Simulation summary

Within MACE-MPA-0 (machine-learned potential), tetragonal SbNbS4 in No. 82 is found to have an E_form of -0.4 eV/atom. rhombohedral ordered Ge0.1Si0.9 in No. 160 (in the SnSi9 lattice) was studied in GFN1-xTB (tight binding), where its calculated VBM–CBM gap equals 0.5 eV. GeHfN2 in R-3m was studied in optB88-vdW, where its electron effective mass m* equals 0.71 m0. Li2O in Fm-3m was studied in PBE, where its modulus of rigidity (Hill average) equals 68.32 GPa, its Young's modulus (Voigt–Reuss–Hill average) equals 159.8 GPa, its C11 equals 203.1 GPa, its C12 equals 19.31 GPa and its C44 equals 55.94 GPa. In the lab, it shows a Young's modulus of 140 GPa (ceramic), a C11 of 216 GPa, a C12 of 25 GPa and a C44 of 59 GPa (300 K, inelastic neutron scattering).